First-principles data

Formula & Space group & Case & experiment & Method & Remark & Result \\
\hline
gaseous SnH2(OMe)2⁻ & - & doublet, anion of: dihydridodimethoxotin & - & ωB97X-D3(BJ) & - & Hirshfeld charge q(Sn) 0.22 e; Hirshfeld charge q per single-atom H ligand on the central Sn -0.14 e; stockholder (Hirshfeld) charge per MeO ligand -0.47 e; Hirshfeld spin density on Sn 0.61; minimum Hirshfeld N$_α$ − N$_β$ for one terminal H on the central Sn 0.03; max. Hirshfeld spin on one terminal H atom at the central Sn 0.04 \\
amorphous SiO2 with 4.1 OH per nm² & - & reaction ethanedithiol → C2H5S2* + H* (by S-H scission, opening one of the surface's Si-O bonds; ethanedithiol = 1,2-ethanedithiol), 1.45 nm² cell, gas at 10 Pa & - & transition-state theory on r2SCAN+rVV10 & this method missed its lab check on sticking probabilities; one patch of a glass that a learned potential made; the slab has a lower form & k$_B$ T² d ln k/dT for the reaction from the adsorbed state at 250 °C 1.39 eV; log10(A / s⁻¹) for the reaction from the adsorbed state at 250 °C 11.6; log10 of the rate constant from the adsorbed state in s⁻¹ at 250 °C -1.8; log10 of the reverse rate constant in s⁻¹ at 250 °C 3.5; log10 of forward reaction events per site per second at 250 °C, disregarding the reverse reaction -6.5 \\
aqueous ligand exchange [Co(H$_2$O)$_6$]³⁺ + C$_4$H$_4$O$_6$²⁻ → [Co(C$_4$H$_4$O$_6$)(H$_2$O)$_4$]⁺ + 2 H$_2$O & - & ligand, in any protonation state: L-tartrate & - & r2SCAN-D4/SMD//B3LYP-D4 with no outer waters & the same calculation in ωB97M-V/SMD missed its lab check; the method's mean absolute error on like measurements is 8.8 log units & log10 K$_{assoc}$ at T = 25 °C 29.2 \\
isolated slab of 6 cation layers cleaved from bulk rutile TiO$_2$ (P42/mnm) along the (100) plane & - & (2×2) surface cell, 3 × (O → NH) substitution per face per 54 Å² & - & r2SCAN+rVV10 & not checked against measurements; sensitive to the arrangement of H & mean d(M–O_3c) on the lower-E$_{vac}$ face 1.97 Å; average Bader charge Q$_B$ of oxygen with 3 neighbouring cations at the face where the vacuum level is lower -1.22 e \\
ZrCl3 & P63/mcm & - & ZrCl3 (C2/m): volume = 40.84 Å³/atom (diffraction) & rev-vdW-DF2 & has imaginary modes; open d shells are described poorly without a U & mean atomic volume 26.5 Å^3/atom \\
platinum & Fm-3m, no. 225 & Sn_Pt at the (111) CTB & - & r²SCAN & - & QTAIM charge of Sn in the site adjacent to the fault plane 1.29 e; d$_{NN}$(Sn), site closest to fault plane 2.797 Å; net atomic charge of Sn from Bader analysis, far from the fault 1.31 e; shortest bond length of Sn in the bulk-like region away from the fault 2.792 Å; relaxation volume far from the fault 3.7 Å^3 \\
gallium phosphide & - & As$_{\mathrm{Ga}}$, defect charge +2, conc. 1E20 cm-3, temp. 300 K, relaxation-time approx., w/o free-carrier scattering & - & r2SCAN + T-matrix and Boltzmann transport & this method missed its lab check on dopants that give free carriers; the defect's scattering is probably a little low & upper cutoff frequency for 50% of the cumulative phonon thermal conductivity 1.9 THz; phonon MFP at 50% thermal conductivity accumulation 800 nm \\
otherwise H-passivated Ge(001)-2×1 surface & - & reaction SiH2* → Si* + H2(g) (elimination from an adsorbed fragment; the group's H leaves with one of its own H atoms) bridging neighbouring atoms of two dimers in one row (Ge and Ge), slab model with a 2.56 nm² lateral cell & - & transition-state theory on r2SCAN+rVV10 & not checked against measurements & common logarithm of the reaction rate constant over the barrier (s⁻¹) at T = 300 °C -3.0; common logarithm of the reaction rate constant over the barrier (s⁻¹) at T = 400 °C -0.5; common logarithm of the reaction rate constant over the barrier (s⁻¹) at T = 500 °C 1.3 \\